compound & space group & functional & remark & result & measured \\
\hline
tephroite (manganese(II) orthosilicate) & - & AM05 & - & spin moment of Mn 4.09 μB & ordered moment 2.56 μB (tephroite, single crystal, for Mn, 20 K, M1 site, antiferromagnetic component, in applied magnetic field, polarized neutron diffraction) \\
C1b MnPtSn & - & optB86b-vdW & - & spin moment of Mn 3.68 μB & ordered moment 3.52 μB (cubic half-Heusler, for Mn, 2 K, powder neutron diffraction) \\
ScMn$_{2}$ Laves phase & - & vdW-DF2 & - & spin moment of Mn 1.74 μB & - \\
hexagonal holmium manganite & P6$_{3}$cm & PBE+U & 4f moments left out & spin moment of Mn 3.39 μB & ordered moment 3.1 μB (for Mn, 2 K, neutron powder diffraction) \\
La4Cu6MnS10 & P-1 & AM05 & - & spin moment of Mn 4.09 μB & - \\
BaMn$_{2}$P$_{2}$ & I4/mmm & BLYP & - & spin moment of Mn 3.07 μB & ordered moment 4.2 μB (ThCr2Si2-type tetragonal, powder, for Mn, neutron diffraction) \\
pyrite-type manganese ditelluride & - & r2SCANh & - & spin moment of Mn 4.52 μB & ordered moment 5 μB (pyrite, for Mn) \\
Mn3B4 & Immm & AM05 & - & spin moment of Mn 1.47 μB & ordered moment 0.44 μB (orthorhombic, for Mn, 4.2 K, Mn II site) \\
half-Heusler MnNiSb & F-43m & vdW-DF-cx & - & spin moment of Mn 3.57 μB; spin moment of Ni 0.29 μB & ordered moment 3.85 μB (for Mn, XMCD sum rules), ordered moment 0.19 μB (for Ni, 15 K, polarized neutron scattering) \\
Mn$_{2}$O$_{3}$ (manganese sesquioxide) & Pbca & r2SCANh & - & spin moment of Mn 3.36 μB & ordered moment 4.2 μB (for Mn, 2 K, neutron powder diffraction) \\
MnGeP$_{2}$ (manganese germanium diphosphide) & I$\bar{4}$2d & SCAN & - & spin moment of Mn 3.87 μB & - \\
rock salt manganese monoxide & - & revPBE & - & spin moment of Mn 4.09 μB & ordered moment 4.58 μB (for Mn) \\